tetragonal HfZr₃C₄ in P4/mmm was studied in BLYP, where its density of states within about 0.2 eV of the Fermi energy equals 0.144 states/eV per atom. hexagonal HfNbC₂ in P-6m2 was studied in PET-OMAD-S (machine-learned potential) (remark: without LO-TO splitting), where its highest Γ-point phonon frequency equals 683 cm-1. Within GLLB-SC, trigonal BeCdSSe in P3m1 (-1.5% biaxial strain in the (0001) plane) is found to have a directionally averaged hole effective mass (harmonic mean) of 0.445 mₑ. Within DFT-PBEsol, fcc technetium is found to have a density of states within about 0.2 eV of the Fermi energy of 1.081 states/eV per atom, an avg. Fermi velocity vF of 6.963 10⁵ m/s, a Voigt–Reuss–Hill shear modulus of 147.0 GPa, a VRH-averaged elastic modulus E of 383.1 GPa, a C11 of 471.5 GPa and a C12 of 250.4 GPa. As measured, Tc (hcp, P63/mmc) has a shear modulus of 123 GPa (polycrystal, 298 K) and a Young's modulus of 322 GPa (polycrystal, 298 K). Within PBE0@PBE, zinc(II) oxide (+0.8% biaxial strain in the (0001) plane) is found to have a calculated band gap of 3.29 eV. Measurements on unstrained ZnO (wurtzite, P63mc) find a band gap of 3.37 eV (bulk). Within DFT-PBE, zinc-blende GaAs in F-43m (-1.5% uniaxial strain along [110]) is found to have an atomic volume of 23.5 Å^3/atom. In the lab, unstrained GaAs (F-43m) shows a volume of 22.59 Å³/atom (diffraction). D022 vanadium trialuminide (+2% biaxial strain in the (001) plane) was studied in DFT-PBEsol, where its avg. Fermi velocity vF equals 2.103 10⁵ m/s, its E_strained − E_unstrained equals 10.90 meV/atom and its average in-plane stress (σxx + σyy)/2 (tensile > 0) equals 5.773 GPa. indium(III) phosphide was studied in PET-OMAD-S+D3(BJ) (machine-learned potential), where its atomic volume equals 24.7 Å^3/atom. Experiment gives InP (F-43m) a volume of 25.27 Å³/atom (diffraction). CdHgSe2 in P3m1 was studied in PBE+D3(BJ), where its ΔEf equals -0.37 eV/atom. antifluorite rubidium telluride in Fm-3m was studied in DFT-PBEsol (remark: doubtful), where its directionally averaged hole effective mass (harmonic mean) equals 2.163 mₑ. orthorhombic TiTaW₂ in Cmm2 was studied in DFT-PBEsol, where its atomic volume equals 16.2 Å^3/atom. Within DFT (LDA), half-Heusler ScNiSb in F-43m (remark: doubtful: the gap is so narrow that the bands may be inverted) is found to have a conduction-band effective mass of 0.80 mₑ.